Calculated properties

SrGeBr<sub>6</sub> (Fm-3m) / hybrid DFT (HSE06) / wavenumber of the lowest-lying optical phonon at the Brillouin zone centre (negative if imaginary) -36.41 1/cm
AgGe<sub>2</sub>P<sub>3</sub> (Cm) / HSEsol / atomic volume 20.3 Å3/atom
Ba<sub>3</sub>Pd<sub>3</sub>Zn<sub>3</sub>AlSi<sub>2</sub> (Cm) / DFT-PBEsol / bulk modulus K 57 GPa
InGa<sub>3</sub>AlP<sub>5</sub> (R3m) / B3LYP / wavenumber of the lowest-lying optical phonon at the Brillouin zone centre (negative if imaginary) 52.99 1/cm
Ag2Sn3 (P-3m1) / AM05 / N(E) within ~0.2 eV of E<sub>F</sub> 0.429 states/eV per atom
BiGaO<sub>3</sub> (Cm), at 3 GPa / DFT (r2SCAN) / wavenumber of the lowest-lying optical phonon at the Brillouin zone centre (negative if imaginary) 77.78 1/cm / average high-frequency dielectric constant 5.198 / isotropically averaged refractive index n(λ → ∞) 2.280
Cs2K2OAt2 (I4/mmm) / r²SCAN+D3(BJ) / E<sub>form</sub> -1.57 eV/atom
Sc<sub>2</sub>CF<sub>2</sub> (R-3m), +2.25% biaxial strain in the (0001) plane / rVV10 / atomic volume 13.7 Å3/atom
Cs<sub>3</sub>Au<sub>2</sub>Cl (Immm) / hybrid DFT (HSE06) / density 4.711 g/cm3 / average nearest-neighbour interatomic distance 3.594 Å / a-axis lattice constant 5.132 Å / b-axis lattice constant 7.302 Å / lattice parameter c 15.58 Å / mean distance d<sub>avg</sub> of the 6 nearest atoms from the Cl site 3.572 Å
Pd<sub>5</sub>IrAg<sub>2</sub> (P2/m) / DFT (r2SCAN) / calculated E<sub>gap</sub> 0.00 eV
Ni<sub>2</sub>SnSb (P-6m2), +1.2% biaxial strain in the (0001) plane / AM05 / N(E) within ~0.2 eV of E<sub>F</sub> 0.492 states/eV per atom / mean carrier speed at the Fermi energy 6.604 10⁵ m/s / strain energy 3.070 meV/atom / mean biaxial stress (tension positive) 2.545 GPa
K<sub>2</sub>HgSiS<sub>4</sub> (I-42m) / DFT (r2SCAN) / atomic volume 28.2 Å3/atom
Ba<sub>2</sub>AlTaO<sub>6</sub> (Fm-3m) / DFT-PBEsol / ε<sub>s</sub> 22.9
Ge<sub>5</sub>SiN<sub>8</sub> (F-43m), -1.5% biaxial strain in the (111) plane / DFT (LDA) / calculated lowest direct bandgap 1.920 eV
MgCdTe<sub>2</sub> (P-4m2), +1.5% biaxial strain in the (001) plane / DFT (LDA) / strain energy 1.796 meV/atom / mean biaxial stress (tension positive) 0.583 GPa
Ga<sub>2</sub>Sb (P6<sub>3</sub>/mmc), -1.2% uniaxial strain along [0001] / DFT-PBEsol / axial stress under uniaxial loading (tensile positive) -0.466 GPa
Ni<sub>2</sub>CuGa<sub>4</sub> (I4/mmm) / SevenNet-l3i5 (machine-learned potential) / E<sub>form</sub> -0.26 eV/atom
Y<sub>2</sub>SiTe (I4<sub>1</sub>/amd) / DFT (LDA) / atomic volume 25.4 Å3/atom
CaAu<sub>2</sub>InS<sub>4</sub> (I-42m) / DFT (r2SCAN) / N(E) within ~0.2 eV of E<sub>F</sub> 0.130 states/eV per atom
CaCdZn<sub>3</sub>Se<sub>5</sub> (Imm2) / DFT-PBEsol (remark: doubtful) / average high-frequency dielectric constant 6.778 / isotropically averaged refractive index n(λ → ∞) 2.603
BaO (P6<sub>3</sub>mc) / DFT (LDA) / calculated E<sub>gap</sub> 2.25 eV [experiment: BaO (phase not stated): band gap = 3.98 eV (2 K, direct, at X)]
KNaCa<sub>2</sub>Cl<sub>2</sub>Br<sub>4</sub> (Amm2) / DFT-PBEsol / hole effective mass m<sub>h</sub>* harmonically averaged over directions 1.298 m_0 / G<sub>VRH</sub> 9.11 GPa / aggregate Young's modulus Y (VRH) 23.91 GPa / maximum phonon frequency at Γ (simulation cell) 236.5 1/cm / alloy formation enthalpy from the Cmcm parent compounds KCaClBr<sub>2</sub> and NaCaClBr<sub>2</sub> 2.273 meV/atom / Poisson's ratio (Hill) 0.312
TiAu<sub>2</sub>Zn (Fm-3m) / DFT-PBEsol / calculated E<sub>gap</sub> 0.00 eV
hexagonal WSi<sub>2</sub> (P6<sub>2</sub>22), +2% biaxial strain in the (10-10) plane / DFT-PBEsol / atomic volume 13.7 Å3/atom [experiment: unstrained WSi2 (I4/mmm): volume = 13.48 Å³/atom (diffraction)]